formula; symmetry; case; experiment; functional; remark; computed E_gap [eV]
BaMg2P2O8; P-3; (0001)-plane biaxial strain: -3%; -; HSE03; -; 6.51
NiAgPd2In2; P3m1; (11-20)-plane biaxial strain: -1%; -; HISS; -; 0.00
Mg2Ti4CN; P-3m1; uniaxially strained by -1% along [0001]; -; HSE06; -; 0.00
C40H24S2; P-1; -; C40H24S2 (P-1): optical gap = 1.81 eV (film, UV-vis absorption onset); HSE06+D3(BJ); -; 1.26
C18H4Cl4N4S4; P-1; at 2 GPa; -; DD-r2SCANH; doubtful: the k-mesh, or the interpolation on it, may be too coarse; 2.07
Ga2Al2NP3; Cm; -; -; DD-RSH-CAM; -; 1.17
Pt2Pb5; R-3m; keeping the Pt2Sn5 lattice; -; r2SCAN+rVV10; -; 0.00
B2PSb; P3m1; -; -; HSE06; -; 0.69
Ba2SrLu4O9; R32; at a pressure of 10 GPa; -; HSE06; -; 4.84
Ge3Pb4C5; P3m1; -; -; HSE06; -; 0.00
LaCr2AlO6; R3; -; -; PBEsol+DMFT; not the ground state; 2.85
V3Se; I-42m; -; -; r2SCAN; -; 0.00
C34H44; P-1; at a pressure of 4.5 GPa; -; evGW0@r2SCAN; -; 2.89
YNi2C2; Fddd; -; -; LDA; -; 0.00
SiSe; C2/m; -; -; HSE06; doubtful; 0.54
BaCaMg2Bi4; Imma; -; -; HSE06; -; 0.00